compound, symmetry, case, method, remark, result, expt.
Al5B2P7, #44, -, GFN1-xTB (tight binding), without LO-TO splitting, maximum zone-center phonon frequency (no LO-TO splitting) 565 cm⁻¹, -
Mg2Si, Fm-3m, -, PET-OMAD-S (machine-learned potential), without LO-TO splitting, maximum zone-center phonon frequency (no LO-TO splitting) 279 cm⁻¹, highest zone-centre phonon 267 cm⁻¹ (at 300 K)
MnV2O6, #12, 8 GPa, PBE, -, maximum atom-resolved spin moment 4.111 μB, -
CdZn5Te6, P3m1, -, PET-OMAD-S (machine-learned potential), -, average volume per atom 29 Å³ per atom, -